* AuAlSe2 (P42/m): HSEsol ΔH$_f$ -0.64 eV per atom
* SiP$_2$O$_7$ (P2$_1$/c, no. 14): r²SCAN net magnetization 0.00 Bohr magnetons per atom
* RbBF$_4$ (I4$_1$/amd, no. 141): HSE06 calculated E$_{gap}$ 10.22 eV
* USiSe (I4/mmm, no. 139): r²SCAN (remark: the magnetic order is undecided) maximum on-site magnetic moment 2.03 μ_B, saturation magnetic polarisation J$_s$ 0.39 T, spin polarization ratio at the Fermi energy (absolute value) 67 %, energy by which FM order is favored over the best competing order 2 meV per magnetic atom
* Zr$_6$CuSn (Fm-3m, no. 225): r²SCAN bulk modulus B 104 GPa
* CsMnSb (P6$_3$/mmc, no. 194): r2SCAN+rVV10 net magnetization 0.00 Bohr magnetons per atom
* L21 Co$_2$NbGa: PBE net magnetization 0.50 Bohr magnetons per atom [observed: saturation moment per atom 0.4525 μB (5 K, SQUID magnetometry)]
* Li$_4$Cu$_6$PS$_5$ (P-6m2, no. 187): r²SCAN calculated density 4.00 g cm⁻³, cohesive energy per atom 3.56 eV per atom, density of states at the Fermi level 0.427 per eV per atom